{"formula": "delafossite copper gallium oxide", "case": "Au_Ga center, 25% Au doping", "experiment": "undoped CuGaO2 (R-3m): band gap = 2.55 eV (powder, optical absorption)", "xc": "DFT (PBEsol)", "theoretical widest gap near the Fermi level [eV]": 0.359, "theoretical gap between filled and empty levels [eV]": 0.359}
{"formula": "In₂Ga₅As₂Sb₅", "sg": "#44", "xc": "HSE06 hybrid DFT", "theoretical widest gap near the Fermi level [eV]": 0.232, "theoretical gap between filled and empty levels [eV]": 0.232}
{"formula": "BaRh₄O₈", "sg": "#166", "case": "Se_O center (site 1 of 2), substitution level 1/16", "xc": "M08-HX", "theoretical widest gap near the Fermi level [eV]": 2.590, "theoretical gap between filled and empty levels [eV]": 2.389}
{"formula": "TlCu₂TaS₄", "sg": "#6", "case": "Sb_Ta center, substitution level 1/4", "xc": "MS-B86bl", "theoretical widest gap near the Fermi level [eV]": 1.048, "theoretical gap between filled and empty levels [eV]": 1.048}